How well do first-principles methods describe BaNbO3 (Pm-3m)?

### Lattice constant a
| source | value | notes |
|---|---|---|
| DFT-LDA | 4.043 Å | calculated |
| measured | 4.039 Å | diffraction |
| measured | 4.093 Å | perovskite, second of two samples, powder diffraction |
| measured | 4.085 Å | perovskite, first of two samples, powder diffraction |

### Volume
| source | value | notes |
|---|---|---|
| SevenNet-0 (machine-learned potential) | 14.35 Å³/atom | calculated |
| DFT-LDA | 13.22 Å³/atom | calculated |
| measured | 13.18 Å³/atom | diffraction |